Computed values

We ran r2SCAN on TiNi₂Al in Fm3̄m, No. 225 and found that its density of states N(E) averaged over approximately EF ± 0.2 eV is 0.817 states/eV per atom and its ⟨vF⟩ is 3.241 10⁵ m/s.
When TiAgCuAl in P4mm is calculated with PBE, the density of states N(E) averaged over approximately EF ± 0.2 eV is 0.715 states/eV per atom and the ⟨vF⟩ is 3.731 10⁵ m/s.
We ran WC on ZrMo₂ in Fd3̄m, No. 227 (same cell size and shape as ZrZn₂) and found that its density of states N(E) averaged over approximately EF ± 0.2 eV is 0.499 states/eV per atom.
When Hf₂Si (dihafnium silicide) in I4/mcm, No. 140 is calculated with LDA+SOC, the density of states N(E) averaged over approximately EF ± 0.2 eV is 0.424 states/eV per atom.
When γ-zirconium monohydride is calculated with PBEsol, the density of states N(E) averaged over approximately EF ± 0.2 eV is 0.547 states/eV per atom, the ⟨vF⟩ is 3.164 10⁵ m/s, the polarization-averaged intraband plasma energy is 4.127 eV, the in-plane Drude plasma frequency is 3.463 eV, the bare c-axis plasma frequency ωp,c is 5.206 eV and the ρ × λ (directional average) is 12.26 10⁻¹⁶ Ω m².
When γ-molybdenum monocarbide in P6̄m2, No. 187 (+1.5% strain applied along the [112̄0] axis) is calculated with PBE, the density of states N(E) averaged over approximately EF ± 0.2 eV is 0.218 states/eV per atom, the ⟨vF⟩ is 5.527 10⁵ m/s, the polarization-averaged intraband plasma energy is 4.163 eV, the ρ × λ (directional average) is 16.54 10⁻¹⁶ Ω m², the strain energy is 3.824 meV per atom and the uniaxial stress (tension positive) is 7.630 GPa.
When ZrIn in P4/nmm (on the lattice of ZrAg) is calculated with PW91+SOC, the density of states N(E) averaged over approximately EF ± 0.2 eV is 1.172 states/eV per atom and the ⟨vF⟩ is 2.978 10⁵ m/s.
We ran optB88-vdW on rock-salt SnAs in Fm-3m and found that its density of states N(E) averaged over approximately EF ± 0.2 eV is 0.357 states/eV per atom and its ⟨vF⟩ is 13.60 10⁵ m/s.
When C15 LaNi2 in Fd-3m is calculated with LDA, the density of states N(E) averaged over approximately EF ± 0.2 eV is 0.587 states/eV per atom, the modulus of rigidity (Hill average) is 36.84 GPa, the polycrystalline Young's modulus (Hill) is 100.9 GPa, the elastic stiffness constant C11 is 170.3 GPa, the elastic stiffness constant C12 is 109.1 GPa and the elastic stiffness constant C44 is 41.72 GPa.
When Ge (germanium) is calculated with LDA (remark: doubtful), the density of states N(E) averaged over approximately EF ± 0.2 eV is 0.024 states/eV per atom.
We ran PBE on TiMoC in I-4m2 (on the lattice of VMoC) and found that its density of states N(E) averaged over approximately EF ± 0.2 eV is 0.583 states/eV per atom.
We ran PBEsol on WMoC₂ in P6̄m2, No. 187 and found that its density of states N(E) averaged over approximately EF ± 0.2 eV is 0.178 states/eV per atom, its ⟨vF⟩ is 5.486 10⁵ m/s, its polarization-averaged intraband plasma energy is 3.818 eV, its in-plane Drude plasma frequency is 3.947 eV, its bare c-axis plasma frequency ωp,c is 3.546 eV and its ρ × λ (directional average) is 19.46 10⁻¹⁶ Ω m².
We ran PBE on MoVN₂ in P6̄m2, No. 187 and found that its density of states N(E) averaged over approximately EF ± 0.2 eV is 0.423 states/eV per atom and its ⟨vF⟩ is 3.522 10⁵ m/s.
We ran PBE on SrCdGe in P6̄m2, No. 187 and found that its density of states N(E) averaged over approximately EF ± 0.2 eV is 0.445 states/eV per atom and its ⟨vF⟩ is 4.126 10⁵ m/s.
We ran r2SCAN on NiAl (nickel monoaluminide) in P4/mmm, No. 123 (same cell size and shape as NiZn) and found that its density of states N(E) averaged over approximately EF ± 0.2 eV is 0.485 states/eV per atom, its ⟨vF⟩ is 6.226 10⁵ m/s and its maximum spin magnetic moment on a single atom is 0.000 μB.
In experiments on TiB2 (P6/mmm), the shear modulus is 263 GPa, the Young's modulus is 510 GPa (fibre), the C11 is 654.4 GPa (single crystal, 300 K), the C12 is 56.5 GPa (single crystal, 300 K, rectangular parallelepiped resonance) and the C13 is 93 GPa (single crystal, dynamic resonance). When AlB2-type titanium diboride in P6/mmm, No. 191 is calculated with PBEsol, the density of states N(E) averaged over approximately EF ± 0.2 eV is 0.125 states/eV per atom, the modulus of rigidity (Hill average) is 269.1 GPa, the polycrystalline Young's modulus (Hill) is 603.3 GPa, the elastic stiffness constant C11 is 674.8 GPa, the elastic stiffness constant C12 is 71.85 GPa and the elastic stiffness constant C13 is 111.2 GPa.
When Ti₂AlN MAX phase (+1% (0001) biaxial strain, out-of-plane dimension fixed) is calculated with PBE, the density of states N(E) averaged over approximately EF ± 0.2 eV is 0.488 states/eV per atom, the strain energy is 2.829 meV per atom and the avg. in-plane stress (+ = tension) is 3.618 GPa.
We ran AM05 on Zr₂Ag in I4/mmm, No. 139 ((001)-plane biaxial strain: -0.75%) and found that its density of states N(E) averaged over approximately EF ± 0.2 eV is 0.659 states/eV per atom, its ⟨vF⟩ is 4.094 10⁵ m/s, its strain energy is 0.629 meV per atom and its avg. in-plane stress (+ = tension) is -0.493 GPa.
When B2 LuMg is calculated with LDA, the density of states N(E) averaged over approximately EF ± 0.2 eV is 1.166 states/eV per atom and the ⟨vF⟩ is 3.452 10⁵ m/s.
We ran PBEsol on Sc₃AgN in Pm3̄m, No. 221 and found that its density of states N(E) averaged over approximately EF ± 0.2 eV is 1.452 states/eV per atom, its modulus of rigidity (Hill average) is 42.31 GPa, its polycrystalline Young's modulus (Hill) is 113.0 GPa, its elastic stiffness constant C11 is 153.6 GPa, its elastic stiffness constant C12 is 95.14 GPa and its elastic stiffness constant C44 is 54.22 GPa.
We ran vdW-DF-cx on WMoN₂ in P3m1, No. 156 and found that its density of states N(E) averaged over approximately EF ± 0.2 eV is 0.649 states/eV per atom and its ⟨vF⟩ is 3.687 10⁵ m/s.
When cubic lanthanum dihydride ((001)-plane biaxial strain: +1%) is calculated with PBE+SOC, the density of states N(E) averaged over approximately EF ± 0.2 eV is 0.322 states/eV per atom and the ⟨vF⟩ is 5.024 10⁵ m/s.
When Cu (Fm-3m) at ambient pressure is measured, the plasma energy is 9 eV (approximate, Drude plasma energy). When Cu (copper) (under 12 GPa pressure) is calculated with PBE, the density of states N(E) averaged over approximately EF ± 0.2 eV is 0.291 states/eV per atom, the ⟨vF⟩ is 11.12 10⁵ m/s, the polarization-averaged intraband plasma energy is 9.221 eV and the ρ × λ (directional average) is 6.462 10⁻¹⁶ Ω m².
When β-cobalt monoaluminide ((001)-plane biaxial strain: -0.8%) is calculated with r2SCAN, the density of states N(E) averaged over approximately EF ± 0.2 eV is 0.358 states/eV per atom, the ⟨vF⟩ is 3.261 10⁵ m/s, the polarization-averaged intraband plasma energy is 3.842 eV, the in-plane Drude plasma frequency is 3.792 eV, the bare c-axis plasma frequency ωp,c is 3.942 eV and the ρ × λ (directional average) is 19.47 10⁻¹⁶ Ω m².